First-principles data

According to PBEsol, a neutral La vacancy (20-fold site) in LaIr3 in C2/m (36-atom cell) has an electronic DOS in a window of about ±0.4 eV centered on the Fermi energy of 0.904 states/eV per atom.
At the PET-MAD-S 1.6 (machine-learned potential) level, a Sb atom occupying a Te lattice site (SbTe) in MoReS3Te in P3m1 (sublattice concentration 1/4) (remark: doubtful: it includes the strain energy of another functional's geometry) shows an energy of substitution of -0.45 eV.
At the r²SCAN level, GaN shows an atomic volume of 11.4 Å3/atom. Measurements on it find a volume of 11.52 Å³/atom (diffraction).
According to PBE+D3(BJ), Al2O3(010) surface in Pnnm (19.4 Å slab) has a CBM depth below vacuum of 4.18 eV. In the lab, Al2O3 (amorphous) shows an electron affinity of 3 eV.
At the LAK level, a neutral I interstitial (I_i) in β-CuI in P6_3mc (36-atom supercell, I-rich conditions) (remark: doubtful: it includes the strain energy of another functional's geometry) shows a formation energy E_f of 3.89 eV.
At the PBE level, FeCoSi4(100) surface in C2/m (12.3 Å slab) (remark: doubtful) shows a calculated energy gap of 0.00 eV.
At the PET-OMat-S+D3(BJ) (machine-learned potential) level, ordered Sc0.5Ga0.5N in C2 shows an atomic volume of 10.5 Å3/atom.
According to r2SCAN+D4, hexagonal LaCl3(0001) surface (4.3 Å slab) has an ionization potential of 8.66 eV.